| Formula | Symmetry | System | Method | Remark | Result | expt. |
|---|---|---|---|---|---|---|
| GeSi2 (100) | C2/m | H-terminated 5.9 Å slab | DFT-PBE | - | centre-to-centre vertical distance between the film's highest and lowest atoms other than hydrogen 3.842 angstrom; shortest distance between non-H atoms 2.358 angstrom | - |
| titanium (110) | Fm-3m | t_film = 17.2 Å | DFT-PBE | - | vacuum work function 2.63 eV | Ti (P63/mmc): work function = 4.33 eV |
| ScBiSb2Te6 | - | neutral vacancy on the Te sublattice (site 2 of 6) in a sheet, 20-atom cell, chemical potentials of the pure elements | PET-OMat-S (machine-learned potential) | - | energy of formation 1.49 eV | - |
| NaBaP (10-10) | P-62m | t_film = 13.6 Å | DFT-PBEsol | - | ionization potential (IP) 2.42 eV | - |
| Ta3MoCo2 | Fmm2 | (110) surface, 6.4 Å film | DFT-PBE | - | vacuum work function 4.39 eV | - |
| InGaSb2 (11-20) | P3m1 | t_film = 11.1 Å | DFT-PBEsol | - | CBM depth below vacuum 3.89 eV | - |
| AuAlGa | F-43m | (110) surface, 10.6 Å film | WC | doubtful: it includes the strain energy of another functional's geometry | γ_surf 1.12 J/m2 | - |
| GaBSb2 | R3m | neutral vacancy on the Ga sublattice, 28 atoms per supercell | DFT-PBEsol | - | average outward displacement of the defect's nearest neighbors -0.349 angstrom; largest displacement of a host atom 0.438 angstrom | - |
| Hf2S3Se | - | neutral Hf vacancy (next to 5 S and 1 Se) in a sheet, 36-atom cell | DFT-HSE06 | doubtful | ionization potential (IP) 6.96 eV | - |
| InGa2Te3 | - | free-standing 2D crystal | DFT-PBEsol | doubtful: the cell and its end members may not have kept one structure | mixing energy relative to isostructural GaTe and InTe sheets 4.937 meV atom⁻¹ | - |
| Zr2Rh (101) | I4/mcm | t_film = 4.2 Å | DFT-r2SCAN | - | D(E) averaged from about 0.2 eV below to about 0.2 eV above E_F 1.148 states/eV per atom | - |
| TaWCo6 | P-6m2 | Ni substitutional on Co (site 2 of 2), 16.7% Ni-doped, under +0.75% (0001) epitaxial strain | DFT (LDA) | - | D(E) averaged from about 0.4 eV below to about 0.4 eV above E_F 0.849 states/eV per atom | - |
| PtNiSi2 | Pmc21 | (010) surface, 11.6 Å film | MACE-MPA-0 (machine-learned potential) | - | γ_surf 1.78 J/m2 | - |
| HfTi4N5 | R-3m | neutral vacancy on the N sublattice (site 2 of 3), 40 atoms per supercell | DFT-PBEsol | - | D(E) averaged from about 0.4 eV below to about 0.4 eV above E_F 0.394 states/eV per atom | - |
| SrCu2O3 (100) | Cmmm | t_film = 6.0 Å | DFT-PBE | - | γ_surf 0.79 J/m2 | - |
| HfNbC2 (110) | P4/mmm | t_film = 9.1 Å | DFT (LDA) | - | vacuum work function 3.90 eV | - |
| In2AlN3 | Cmc21 | (100) surface, 5.1 Å film | DFT-PBE | - | CBM depth below vacuum 4.47 eV | - |
| Mg2CaCl6 | C2/m | free-standing 2D crystal, layer number N = 1 | DFT-HSE06 | - | ionization potential (IP) 9.18 eV | - |
| Pb5S2Se2Te (11-20) | R-3m | t_film = 4.3 Å | DFT-PBEsol | - | CBM depth below vacuum 3.29 eV | - |
| InGa4AlAs6 | P3m1 | neutral Al-on-As antisite defect (site 3 of 6), 36 atoms per supercell | DFT-PBEsol | - | average outward displacement of the defect's nearest neighbors 0.018 angstrom; largest displacement of a host atom 0.268 angstrom | - |
| Ga2TeSe | - | neutral Ga-on-Se antisite defect in a sheet, 36 atoms per supercell | HSEsol | doubtful: the step to a band edge, which was taken from another method's bands, may not hold here | CBM depth below vacuum 4.94 eV | - |
| HfMoN2 (11-20) | P-6m2 | t_film = 7.3 Å | DFT-PBE | - | vacuum work function 3.64 eV | - |
| MgCdSTe | P3m1 | (11-20) surface, 8.6 Å film | PBE+D3(BJ) | - | CBM depth below vacuum 3.88 eV | - |
| Hf3CrN4 | P4/mmm | - | DFT-r2SCAN | - | average volume per atom 11.1 A^3/atom | - |